First-principles data

formula; space group; case; functional; remark; result; experiment
Ag₂ZnAlTe₄; No. 82; Ge at the Al position, substituted fraction x = 1/4; WC; -; D(E) averaged from about 0.4 eV below to about 0.4 eV above E_F 0.473 states/eV per atom; -
Sr2Cu3O5; Cmmm; Rb substituting for Sr, 1 in 8; BEEF-vdW; doubtful: it includes the strain energy of another functional's geometry; energy of substitution 4.02 eV; -
W₆PdIr; No. 200; -; r2SCAN; -; cell volume per atom 15.6 Å3/atom; -
PtAu; No. 194; neutral Au-on-Pt antisite, 48-atom host supercell; r2SCAN; -; "mean radial displacement of the defect's first coordination shell (positive outward) 0.019 angstrom; max. displacement of host atoms 0.028 angstrom"; -
Ba₆PtS₅; No. 12; (0 1 0) facet, 20.1 Å thin film; r2SCAN; -; VBM depth below vacuum 4.07 eV; -
Ca4Al2N; I41/amd; -; PET-OMAD-S (machine-learned potential); -; cell volume per atom 23.2 Å3/atom; -
LaYS2; R-3m; neutral S vacancy, 28-atom cell; r2SCAN; -; D(E) averaged from about 0.4 eV below to about 0.4 eV above E_F 0.499 states/eV per atom; -
Hf₃Co₂NiSi₃; No. 156; (112̄0) facet, 5.9 Å thin film; r2SCAN; -; "average nearest-neighbour interatomic distance 2.357 angstrom; geometric slab thickness excluding atomic radii 4.301 angstrom; smallest interatomic separation 2.238 angstrom"; -
NaHg₂GaO₄; No. 121; -; HSE06; -; computed band-gap energy 1.23 eV; -
eulytite (bismuth orthosilicate); -; Cd at the Si position, substituted fraction x = 1/6; PBEsol; doubtful; "net magnetic moment of the simulation cell (spin only) 0.363 μ_B; maximum spin magnetic moment on a single atom 0.019 μ_B"; -
Tc₂P₃; -; slab model of the (100) surface, thickness ≈ 10 Å, As substituted for the outermost P; LDA; -; D(E) averaged from about 0.2 eV below to about 0.2 eV above E_F 0.618 states/eV per atom; -
GdAg2; I4/mmm; (101) surface, 13.7 Å film; HSE06; -; computed band-gap energy 0.00 eV; -
Sn₂Se₃Te; No. 6; 2D slab, N = 2 layers; mBEEF; doubtful; conduction band minimum below the vacuum level 5.79 eV; -
Mg2ZnO3; P4/nmm; (100) surface, 9.0 Å film; rigid-ion Morse (force field); -; specific surface energy 1.98 J/m^2; -
Rh₂Pd₁₃; No. 2; (0 0 1) facet, 7.6 Å thin film; r2SCAN; -; "D(E) averaged from about 0.2 eV below to about 0.2 eV above E_F 1.171 states/eV per atom; spin polarization ratio near the Fermi energy -52.68 %"; -
Ca₄Bi₆O₁₃; No. 6; Na at the Ca position, substituted fraction x = 1/8; r2SCAN; -; "computed width of the largest electronic gap close to E_F 1.863 eV; computed gap between the highest occupied and lowest unoccupied levels 0.418 eV"; undoped Ca4Bi6O13 (Amm2): band gap 2.82 eV (powder, diffuse reflectance)
CsNaHgTe₂; No. 119; neutral Hg monovacancy, supercell size: 45 atoms, reference: pure elements; MS1; doubtful: it includes the strain energy of another functional's geometry; formation energy E_f 1.98 eV; -
La₅As₄Sb; No. 71; Ge at the As position (site 1 of 2), substituted fraction x = 1/12; optB88-vdW; -; energy of substitution 2.08 eV; -
Cu3Au-type NbIr₃; -; -; r2SCAN; -; a 3.904 angstrom; a = 3.89 Å (diffraction)
Cu₂CaSiTe₄; No. 42; -; PBEsol; -; computed band-gap energy 0.80 eV; -
FeCo₂B; No. 62; (0 1 0) facet, 16.3 Å thin film; HSE06; -; computed band-gap energy 0.00 eV; -
zirconium tungstate; -; As at the O position (1-fold site) in a sheet, substituted fraction x = 1/24; r2SCAN; -; computed gap between the highest occupied and lowest unoccupied levels 0.712 eV; -
PtNi₂Cu₃Al₆; No. 99; -; HSE06; -; D(E) averaged from about 0.4 eV below to about 0.4 eV above E_F 0.193 states/eV per atom; -
Mg₅Pd; No. 123; neutral Pd monovacancy, 24-atom host supercell; vdW-DF-cx; -; D(E) averaged from about 0.4 eV below to about 0.4 eV above E_F 0.380 states/eV per atom; -